At the PBE+U level, Cr2V2O7 in Ima2 shows an E_f of -2.13 eV/atom.
According to PET-OMAD-S (machine-learned potential), rhombohedral TiNbCSi in R3m has an E_f of -0.70 eV/atom.
At the DFT-PBE level, high quartz (SiO2) (under biaxial strain of +4.5% in the (0001) plane, other dimensions fixed) shows a ⟨dNN⟩ of 1.659 angstrom, a distance from oxygen to the closest atom in its first coordination shell of 1.659 angstrom and a longest O bond length in the first coordination shell of 1.659 angstrom.
As measured, TiAl3 (I4/mmm) has a formation enthalpy of -147.7 kJ/mol, or -0.3827 eV/atom (298 K, direct reaction calorimetry). At the PET-MAD-S 1.6 (machine-learned potential) level, L12 TiAl3 in Pm-3m shows an E_f of -0.41 eV/atom.
In experiments on unstrained MnSi (cubic B20, P213), the ordered moment is 0.4 μB (for Mn, helimagnetic ordered state). At the DFT-PBEsol level, B20 MnSi in P213 ((001) in-plane biaxial strain of -0.75%) shows a density of electronic states g(E) within roughly 0.2 eV on either side of the Fermi level of 0.704 states/eV per atom, a spin polarization around the Fermi energy of -31.05 %, a maximum site-projected spin moment of 0.870 μB, a ΔE vs. the undeformed cell of 1.853 meV per atom and a ⟨σ∥⟩ (tension positive) of -3.611 GPa.
At the DFT-PBEsol level, monoclinic YLuSi2O7 in C2/m ((100) in-plane biaxial strain of -0.5%) shows a hole effective mass (harmonic mean over directions) of 2.764 mₑ, a ΔE vs. the undeformed cell of 0.513 meV per atom and a ⟨σ∥⟩ (tension positive) of -1.129 GPa.
According to DFT-PBEsol, hexagonal Pd6Ge2Si in P-6 has a density of electronic states g(E) within roughly 0.2 eV on either side of the Fermi level of 0.210 states/eV per atom.
At the SCAN level, orthorhombic TiSiO4 in Pmn21 shows a cell volume per atom of 9.1 Å^3/atom.
At the MACE-MPA-0 (machine-learned potential) level, tetragonal MnFePtCo in P4mm shows a Hill shear modulus of 63.92 GPa, a VRH-averaged elastic modulus E of 171.8 GPa, an elastic constant C11 of 265.8 GPa, an elastic constant C12 of 94.84 GPa, an elastic constant C13 of 182.2 GPa and an elastic constant C33 of 224.3 GPa.
At the DFT-PBEsol level, tetragonal Fe2Pt3Pd3 in P4mm (lattice fixed to that of Fe2Pt3Ni3) shows a density of electronic states g(E) within roughly 0.2 eV on either side of the Fermi level of 1.076 states/eV per atom, a spin polarization around the Fermi energy of -44.97 % and a maximum site-projected spin moment of 3.018 μB.
At the HSEsol level, a 2D sheet of Mo2S3Se (remark: doubtful) shows an IP of 5.99 eV.
At the SevenNet-0 (machine-learned potential) level, rhombohedral AgCrSeTe in R3m shows a bulk modulus B0 of 54 GPa.
According to DFT-PBE, ScAlN2 in R-3m has a cell volume per atom of 10.0 Å^3/atom.
As measured, unstrained AlSb (F-43m) has an electronic permittivity of 10.24. According to DFT-PBEsol, zinc-blende AlSb ((111) in-plane biaxial strain of +3%) (remark: doubtful) has a mean clamped-ion dielectric constant of 12.75.
In the lab, CaSi (Cmcm) shows a volume of 24.22 Å³/atom (diffraction). At the PBE+D3(BJ) level, CrB-type CaSi in Cmcm shows a cell volume per atom of 22.8 Å^3/atom.
According to DFT-PBEsol, triclinic Sr2CrN3 in P-1 (remark: doubtful) has a hole effective mass (harmonic mean over directions) of 1.659 mₑ.